First-principles data

Task: estimate the PET-OMAD-S (machine-learned potential) result for trigonal HfZr$_{2}$CN$_{2}$ (P3m1, #156) (+1.2% axial strain in the [0001] direction).
Answer: ΔE vs. the undeformed cell 1.479 meV per atom and tension-positive uniaxial stress 3.408 GPa

Task: estimate the PBE+D3(BJ) result for NbWS2Se2 (P-6m2) (+2% biaxial strain in the (0001) plane).
Answer: density of states N(E) averaged over approximately E$_{F}$ ± 0.2 eV 0.451 states/eV per atom, ΔE vs. the undeformed cell 10.31 meV per atom and mean biaxial stress (tension positive) 4.409 GPa

Task: estimate the PBE+D3(BJ) result for monoclinic Y$_{2}$Bi$_{2}$Se$_{3}$Te$_{3}$ (Cm, #8) (-4.5% biaxial strain parallel to (100), zero out-of-plane strain).
Answer: conduction-band effective mass 0.53 m₀

Q: What does PET-OMat-S (machine-learned potential) give for rhombohedral Li$_{2}$TaNbO$_{6}$ (R$\bar{3}$, #148) (+2% isotropic strain within the (0001) plane)?
A: The volume is 11.2 A^3/atom.

Task: estimate the r2SCAN meta-GGA result for hexagonal germanium monosulfide (P6$_{3}$mc, #186).
Answer: formation energy -0.03 eV atom⁻¹
Measurements on GeS (Pnma) find a formation enthalpy of -69 kJ/mol, or -0.358 eV/atom (298 K).

Task: estimate the DFT (PBEsol) result for HfTi3O8 (Cmmm) (-0.75% uniaxial strain along [010]).
Answer: volume 10.8 A^3/atom

Q: What does PBE+U give for LiAgMn2F6 (P21/m)?
A: The net magnetic moment μ is 0.00 μB/atom.

Q: What does DFT (PBEsol) give for tetragonal aluminum tantalate (P$\bar{4}$2$_{1}$m, #113)?
A: The mass per unit volume is 7.077 g/cm^3, the ⟨d$_{NN}$⟩ is 1.895 Å, the lattice constant a is 4.723 Å, the unit cell dimension c is 5.720 Å and the average nearest-neighbor distance at the 6-coordinate Ta site is 1.980 Å.
Experiment gives AlTaO4 (alumotantite, Pbcn) a density of 7.47 g/cm³.

Q: What does DFT (PBEsol) give for orthorhombic MgSnO$_{2}$ (Imma, #74) (Imm2 ordering) (remark: doubtful: it includes the strain energy of another functional's geometry)?
A: The ΔE relative to the Imma configuration is 0.002 meV per atom.

Task: estimate the DFT (PBE) result for monoclinic Ge$_{3}$Si$_{5}$ (Cm, #8) (+3% axial strain in the [100] direction).
Answer: conduction-band effective mass 0.26 m₀

Task: estimate the DFT (PBE) result for trigonal InAlN$_{2}$ (P3m1, #156) (with the lattice vectors of ScAlN$_{2}$).
Answer: ⟨d$_{NN}$⟩ 1.950 Å and average nearest-neighbor distance at the 4-coordinate In site 2.092 Å

Q: What does DFT (PBEsol) give for C49 titanium disilicide (Cmcm, #63)?
A: The density of states N(E) averaged over approximately E$_{F}$ ± 0.2 eV is 0.262 states/eV per atom.

Task: estimate the MACE-MPA-0 (machine-learned potential) result for rhombohedral C$_{5}$Si$_{9}$ (R3m, #160).
Answer: lowest Γ-point phonon frequency excluding acoustic modes (imaginary reported as negative) 63.49 cm⁻¹

Q: What does DFT-LDA give for sulvanite copper niobium sulfide (P$\bar{4}$3m, #215) (remark: without LO-TO splitting)?
A: The highest phonon wavenumber at q = 0 (without LO–TO splitting) is 442 cm⁻¹.
Measurements on Cu3NbS4 (P-43m) find a highest zone-centre phonon of 440 cm⁻¹ (infrared reflectivity).

Q: What does PW91 give for tetragonal MoPdGe (P4/nmm, #129)?
A: The volume is 16.3 A^3/atom.

Task: estimate the r2SCAN meta-GGA result for monoclinic AgHgAsS$_{3}$ (Cc, #9) (+1.6% isotropic strain within the (010) plane).
Answer: largest S–ligand distance in the first coordination shell 2.966 Å and ε$_{zz}$ (z normal to the (010) plane) -1.201 %

Task: estimate the MACE-MPA-0 (machine-learned potential) result for rhombohedral Sc$_{2}$InHf$_{2}$N$_{5}$ (R$\bar{3}$m, #166).
Answer: formation energy -1.52 eV atom⁻¹

Q: What does r2SCAN meta-GGA give for trigonal Ge$_{5}$C$_{3}$ (P3m1, #156) (under 12 GPa)?
A: The density of states N(E) averaged over approximately E$_{F}$ ± 0.2 eV is 0.236 states/eV per atom.

Task: estimate the WC result for tetragonal HfZr$_{2}$SiO$_{8}$ (I$\bar{4}$, #82) (remark: doubtful: it includes the strain energy of another functional's geometry).
Answer: formation energy -3.42 eV atom⁻¹

Q: What does DFT (PBEsol) give for YInN2 (P4/mmm)?
A: The lattice constant a is 3.372 Å, the unit cell dimension c is 4.770 Å, the mass per unit volume is 7.093 g/cm^3, the ⟨d$_{NN}$⟩ is 2.385 Å, the minimum distance from N to its nearest neighbors is 2.385 Å and the largest N–ligand distance in the first coordination shell is 2.385 Å.

Q: What does HSE06@PBE give for tetragonal KYZr$_{2}$O$_{6}$ (P4/mmm, #123)?
A: The computed minimum direct band gap is 4.942 eV.

Q: What does PET-OMat-S+D3(BJ) (machine-learned potential) give for monoclinic HfTi$_{2}$VO$_{8}$ (Pm, #6)?
A: The lowest Γ-point phonon frequency excluding acoustic modes (imaginary reported as negative) is -133.7 cm⁻¹.

Task: estimate the HSE06@PBE result for monoclinic HgZn$_{4}$S$_{3}$Se$_{2}$ (Cm, #8) (+2% biaxial strain parallel to (0001), zero out-of-plane strain).
Answer: computed energy band gap 1.09 eV

Task: estimate the DFT (PBE) result for monoclinic ZrTi$_{3}$Si$_{4}$ (Pm, #6) (+2.4% isotropic strain within the (100) plane).
Answer: lattice constant a 5.036 Å, b lattice parameter 3.776 Å, unit cell dimension c 6.834 Å, mass per unit volume 4.436 g/cm^3, ⟨d$_{NN}$⟩ 2.540 Å and minimum distance from Si to its nearest neighbors 2.446 Å